DFT results

According to LDA, Ag (Fm-3m) has a Drude ħω_p (rms average over x, y and z) of 8.956 eV and an orientation-averaged ρλ product of 8.660 10⁻¹⁶ Ω m². Measurements on it find a plasma energy of 9 eV. At the GGA-PBEsol level, Sc2TaNbO8 (Cm) shows an enthalpy of formation of -3.22 eV per atom. According to r²SCAN, the (110) surface of half-Heusler ZrCoSb (F-43m) (4.3 Å film) has a γ_surf of 1.75 J/m^2. According to revPBE, hexagonal ordered Sn1.5Ge1.5N4 (P-6, no. 174) has a m_e* of 0.17 m_e. At the SevenNet-0 (machine-learned potential) level, rhombohedral InCu3O2 (0001) (R-3m, no. 166) (13.0 Å film) shows a γ_surf of 0.25 J/m^2. At the MACE-MPA-0 (machine-learned potential) level, cubic Te (Pm-3m, no. 221) shows a volume per atom of 32.6 Å^3/atom. When Te (P3121) is measured, the volume is 33.99 Å³/atom (diffraction). According to PBE+D3(BJ), trigonal In6P3SbAs2 (10-10) (P31m, no. 157) (6.4 Å film) has a CBM depth below vacuum of 4.13 eV. According to PBE+D3(BJ), Si substituting for Ga (next to 1 Ga and 3 Te) in InGa3Te2Se2 (P3m1) (8.33% Si) has a calculated highest occupied to lowest unoccupied eigenvalue gap of 0.000 eV. According to GGA-PBEsol, chalcopyrite MgGeP2 has a volume per atom of 21.9 Å^3/atom. At the HSE06 level, a (100) film of SnO2 (about 12 Å thick) shows a calculated bandgap of 2.94 eV. At the rev-vdW-DF2 level, monoclinic Sb6Se2Te7 (C2/m, no. 12) shows a calculated highest occupied to lowest unoccupied eigenvalue gap of 0.018 eV. According to RPBE, HfTiO4 (P21/m) has a volume per atom of 11.4 Å^3/atom.